DFT results

We ran r2SCAN on Co2TiGa [Fm-3m] and found that its ΔEf is -0.5 eV atom⁻¹. Experiment gives it a formation enthalpy of -216.8 kJ/mol (powder, 298 K, high-temperature direct synthesis calorimetry).
When BaCuSeF [P4/nmm] is calculated with rVV10, the ΔEf is -2.1 eV atom⁻¹.
When dipotassium disilicate [Cc] is calculated with revPBE (remark: it relaxed far from the starting structure), the ΔEf is -2.4 eV atom⁻¹. When it is measured, the formation enthalpy is -2508.7 kJ/mol (monoclinic, 298 K).
We ran revTPSS on C-type scandium(III) oxide and found that its ΔEf is -3.6 eV atom⁻¹. Experimentally, it has a formation enthalpy of -1906.7 kJ/mol (298 K).
When C15 LaRu2 [Fd-3m] is calculated with r²SCAN0, the ΔEf is -0.3 eV atom⁻¹.
When ZnSb2O6 [P42/mnm] is calculated with PBE, the ΔEf is -1.4 eV atom⁻¹.
We ran r²SCAN0 on the potassium gallium tin selenide KGaSnSe4 [I222] and found that its ΔEf is -0.9 eV atom⁻¹.
When cubic boron monoarsenide [F-43m] is calculated with vdW-DF-cx, the ΔEf is -0.1 eV atom⁻¹.
When Ni3Ti-type HfPd3 is calculated with LDA, the ΔEf is -0.9 eV atom⁻¹. Experiment gives HfPd3 (P63/mmc) a formation enthalpy of -354 kJ/mol.
When cubic perovskite cesium trichlorostannate is calculated with vdW-DF2, the ΔEf is -1.7 eV atom⁻¹.
When the La-Ni compound La3Ni [Pnma] is calculated with vdW-DF3-opt2, the ΔEf is -0.2 eV atom⁻¹. When it is measured, the formation enthalpy is -52.1 kJ/mol.
We ran r2SCAN on KPb2Cl5 [P21/c] (remark: it relaxed far from the starting structure) and found that its ΔEf is -1.6 eV atom⁻¹.
When CsBa2SnS4Cl [P21/c] is calculated with PBE, the ΔEf is -1.6 eV atom⁻¹.
When the cesium lutetium selenide CsLu7Se11 [Cmce] is calculated with BEEF-vdW, the ΔEf is -1.8 eV atom⁻¹.
When Cs2ZnGe3S8 [P21/c] is calculated with optB86b-vdW (remark: it relaxed far from the starting structure), the ΔEf is -0.8 eV atom⁻¹.
When C40 CrSi2 [P6222] is calculated with HSE06, the ΔEf is -0.1 eV atom⁻¹. In experiments on CrSi2 (P6222), the formation enthalpy is -23.1 kcal/mol (298 K).
We ran r²SCAN0 on chalcopyrite cadmium silicon diarsenide [I-42d] and found that its ΔEf is -0.2 eV atom⁻¹. As measured, it has a formation enthalpy of -0.193 eV/atom.
When 1:2 ordered perovskite barium magnesium tantalum oxide is calculated with LDA, the ΔEf is -3.4 eV atom⁻¹.
We ran LAK on Gd4GaSbS9 [Aea2] and found that its ΔEf is -1.8 eV atom⁻¹.
We ran RPBE on chalcopyrite manganese germanium diarsenide and found that its ΔEf is 0.0 eV atom⁻¹.
We ran vdW-DF-cx on CaC2 [I4/mmm] and found that its ΔEf is -0.1 eV atom⁻¹. As measured, it has a formation enthalpy of -59.8 kJ/mol (C11, 298 K).
We ran MACE-MPA-0 (a learned potential that was trained on PBE), at its own relaxed structure and not DFT's on B2 HfRh and found that its ΔEf is -0.9 eV atom⁻¹. In experiments on HfRh (Pm-3m), the formation enthalpy is -0.996 eV per atom (give or take 0.023).
When monazite cerium orthophosphate is calculated with HSE06, the ΔEf is -3.2 eV atom⁻¹. In experiments on it, the formation enthalpy is -1942.6 kJ/mol, or -3.3556 eV/atom (monazite, 298 K).
When hexagonal InGaO3 [P63/mmc] is calculated with PBE0, the ΔEf is -1.8 eV atom⁻¹.
We ran BLYP on strontium gallate [P21/c] and found that its ΔEf is -2.3 eV atom⁻¹.
We ran HSE06+D3 on the lanthanum lutetium selenide La3LuSe6 [Pnnm] and found that its ΔEf is -2.3 eV atom⁻¹.
When Nd4InSbS9 [P43212] is calculated with PBE+D3, the ΔEf is -1.6 eV atom⁻¹.
We ran PBE+D3 on cubic uranium(IV) oxide and found that its ΔEf is -3.2 eV atom⁻¹. In the lab, it shows a formation enthalpy of -256.6 kcal/mol, or -3.709 eV/atom (298 K, combustion calorimetry).
We ran optB86b-vdW on calcium metastannate [Pnma] and found that its ΔEf is -2.5 eV atom⁻¹.
When monoclinic Sr2CaWO6 is calculated with vdW-DF-cx, the ΔEf is -3.0 eV atom⁻¹.
When Mn5Si3-type Zr5Si3 is calculated with rVV10, the ΔEf is -0.7 eV atom⁻¹. Measurements on it find a formation enthalpy of -576.1 kJ/mol (hexagonal).
We ran BEEF-vdW, with its ensemble's spread on NiWO4 [P2/c] and found that its ΔEf is -1.7 eV atom⁻¹. As measured, it has a formation enthalpy of -270.9 kcal/mol (298 K).